First-principles data

Calculations on AgScIrPt [F-43m] with hybrid DFT (HSE06) yield a volume of 16 Å³/atom.
With DFT (r2SCAN), we obtain for copper(II) oxide [P42/mmc] an elastic constant C13 of 138.0 GPa, an elastic constant C33 of 382.2 GPa, an elastic constant C44 of 8.20 GPa and a Poisson's ratio (Hill average) of 0.434. In experiments on CuO (C2/c), the Poisson's ratio is 0.31 (polycrystal, measured elastic data extrapolated to full density).